Calculated properties

| Crystal | Symmetry | Case | Functional | Remark | V/N [Å³ per atom] | experimental value |
|---|---|---|---|---|---|---|
| Cu3Sc3SeS5 | #157 | - | PET-OMat-S (machine-learned potential) | - | 18.8 | - |
| InZn2LaMg | #22 | ordered, space group I-4m2 | MACE-MPA-0 (machine-learned potential) | - | 22.9 | - |
| FeCo4Ni2Pd | Pm | - | DFT (PBEsol) | - | 11.2 | - |
| AgAlS2 | Amm2 | - | SevenNet-l3i5 (machine-learned potential) | - | 21.9 | AgAlS2 (P3m1): volume 18.14 Å³/atom (diffraction) |
| ordered MgAl1.5Ga0.5Te4 | #5 | - | r2SCAN meta-GGA | - | 32.9 | - |
| InAt | #225 | - | HSE06 hybrid DFT | - | 45.1 | - |
| ordered In0.5Ga0.5P0.5As0.5 | #8 | - | DFT-LDA | - | 23.5 | - |
| Rh2RuHf3 | #123 | - | PET-OMat-S (machine-learned potential) | - | 17.3 | - |
| SrTaO3 | I4/mcm | - | DFT (PBEsol) | - | 13.0 | - |
| Ag3TiHf | #99 | - | PET-OMat-S (machine-learned potential) | - | 18.2 | - |
| Bi2FeY6 | #189 | - | PET-OMat-S (machine-learned potential) | - | 28.1 | - |
| La5PSb4 | I4/mmm | +2.4% biaxial strain in the (001) plane | DFT (PBEsol) | - | 33.6 | - |
| AgPt4Sr2Sb3 | #115 | -1.5% uniaxial strain parallel to [001] | DFT (PBEsol) | - | 22.2 | - |
| ordered InP0.2Sb0.8 | #160 | - | revTPSS | - | 33.2 | - |
| C10H6Se2 | #2 | +2% (001) biaxial strain | HSE06+D3 | - | 12.6 | unstrained C10H6Se2 (P-1): volume 12.25 Å³/atom (298 K, diffraction) |
| CaSbSe3 | #148 | - | rev-vdW-DF2 | - | 29.7 | - |
| NbSc2As3 | #139 | - | DFT (PBEsol) | - | 18.9 | - |
| VRh8 | I4/mmm | - | PET-OMAD-S (machine-learned potential) | - | 13.3 | - |
| C8H6Br4 | #2 | under 8 GPa | HSE06+D3 | - | 11.1 | C8H6Br4 (P-1) at ambient pressure: volume 14.70 Å³/atom (100 K, diffraction) |
| W2N3 | P63/mmc | - | rVV10 | - | 11.5 | - |
| AgCo2SbTe4 | I-42m | - | r2SCAN meta-GGA | - | 27.8 | - |
| BiAu2AgCa4 | #166 | - | PET-OMat-S (machine-learned potential) | - | 26.7 | - |
| Sn3HfSSe7 | #156 | - | r2SCAN+D3(BJ) | - | 25.6 | - |
| Mg2GeSe4 | #227 | - | r2SCAN meta-GGA | - | 23.0 | - |
| In2AgF7 | #166 | - | HSE06 hybrid DFT | - | 13.6 | - |
| SnHgZn2S4 | I-42m | -3% biaxial strain in the (001) plane | DFT (PBEsol) | - | 23.0 | - |
| NiRu2W3 | #123 | - | DFT-LDA | - | 13.7 | - |
| Sn2AgCo | #164 | - | PET-OMat-S (machine-learned potential) | - | 20.3 | - |
| SbAs5S3Se6 | Cm | -3% uniaxial strain along [100] | PET-OMAD-S+D3(BJ) (machine-learned potential) | - | 20.7 | - |
| GaNiPtCo | #129 | - | HSE06 hybrid DFT | doubtful: it relaxed to a cell whose proportions differ from the given one's by over 8% | 13.1 | - |
| anti-CdI2-type dititanium oxide | - | -1% uniaxial strain parallel to [1-100] | r2SCAN meta-GGA | - | 12.1 | - |
| CrTiP | #189 | - | MS-B86bl | - | 12.7 | volume 12.96 Å³/atom (diffraction) |